Within DFT-r2SCAN, Zr₄CoPt₃Ge₄ in Pm is found to have a computed band-gap energy of 0.00 eV.
Within DFT-r2SCAN, Pb₃CdSe₂Te₂ in R3̄m is found to have a formation enthalpy of -0.56 eV per atom.
As measured, SrHfO3 (Pnma) has a band gap of 6.1 eV (film, spectroscopic ellipsometry). tetragonal SrHfO3 in I4/mcm (at 3 GPa) was studied in DFT (LDA), where its computed lowest direct bandgap equals 4.076 eV.
Within DFT (LDA), Co₂Ge₃ in C2/c (remark: doubtful: it includes the strain energy of another functional's geometry) is found to have a formation enthalpy of -0.21 eV per atom.
LaRuZn4 in F-43m was studied in HISS+SOC, where its volume per atom equals 16.9 Å³/atom.
Within PET-OMat-S (machine-learned potential), Hf₂Co₆C in Fm3̄m is found to have a bulk modulus B_0 of 207 GPa.
Within DFT-r2SCAN, PtNi₃Al₄ in Im3̄m is found to have a ν_VRH of 0.334, a polycrystalline longitudinal sound velocity of 5.863 km s⁻¹, a transverse acoustic velocity v_T in polycrystalline form of 2.924 km s⁻¹ and a Debye temperature from elastic constants of 420.7 K.
Experimentally, unstrained PdTe2 (P-3m1) has a volume of 23.90 Å³/atom (113 K, diffraction). PdTe2 in P-3m1 (+3% biaxial strain in the (10-10) plane) was studied in r2SCAN+SOC, where its volume per atom equals 26.3 Å³/atom.
Ba2IrAu in R3m was studied in DFT-PBEsol, where its formation enthalpy equals -0.22 eV per atom.
In experiments on unstrained TiSe2 (P-3m1), a = 3.54 Å. In experiments on unstrained TiSe2 (hexagonal, P-3m1), the density is 5.26 g/cm³. 1T-TiSe₂ (uniaxial strain ε = +0.75% along [112̄0]) was studied in r2SCAN+D3(BJ), where its a equals 3.540 Å, its unit cell dimension c equals 6.015 Å, its density ρ equals 5.212 g/cm^3, its nearest-neighbor distance averaged over all atoms equals 2.544 Å, its minimum first-shell coordination distance d_min of Se equals 2.544 Å and its distance from Se to its farthest first-shell neighbor equals 2.551 Å.
Within BEEF-vdW, Ru₄RhNi in P3m1 (at a pressure of 5 GPa) is found to have a D(E) averaged from about 0.2 eV below to about 0.2 eV above E_F of 1.096 states/eV per atom.
Within SCAN+rVV10, InNbBr₅ in Imma (remark: doubtful: it includes the strain energy of another functional's geometry) is found to have a formation enthalpy of -0.99 eV per atom.
Within PET-MAD-S 1.6 (machine-learned potential), MgAsF5 in Immm (remark: doubtful: the cell is unstable against strain in DFT) is found to have a Hill-averaged shear modulus G_H of 30.31 GPa, an isotropic Young's modulus in the Voigt–Reuss–Hill (VRH) scheme of 79.29 GPa, a ν_VRH of 0.308, a polycrystalline longitudinal sound velocity of 5.668 km s⁻¹, a transverse acoustic velocity v_T in polycrystalline form of 2.985 km s⁻¹ and a Debye temperature from elastic constants of 416.9 K.
Within r2SCAN+D3(BJ), SnZnTe2 in P3m1 is found to have a volume per atom of 33.0 Å³/atom.
Within SevenNet-l3i5 (machine-learned potential), Sr₂ScAuO₆ in Fm3̄m is found to have a formation enthalpy of -2.04 eV per atom.
Within DFT-r2SCAN, Pb3Hg2S4Te in R3m (at 2 GPa) is found to have a D(E) averaged from about 0.2 eV below to about 0.2 eV above E_F of 0.064 states/eV per atom.